{"compound": "orthorhombic HfSn3O8", "space_group": "C222", "system": "at the lattice parameters of HfTi3O8", "method": "r2SCAN", "minimum optical phonon frequency ω_min at the Γ point (imaginary modes negative) [cm-1]": -135.6, "relative permittivity εr (electronic contribution, averaged over directions)": 3.548, "static refractive index n(0) averaged over directions": 1.884}
{"compound": "SiGe", "space_group": "P3m1", "system": "+3% biaxial strain in the (0001) plane, other dimensions held", "method": "MACE-MPA-0 (machine-learned potential)", "remark": "without LO-TO splitting", "highest Γ-point phonon frequency [cm-1]": 386, "experiment": "Si0.5Ge0.5 (diamond-type random alloy, Fd-3m): highest zone-centre phonon 490 cm⁻¹ (film, 300 K, Raman scattering)"}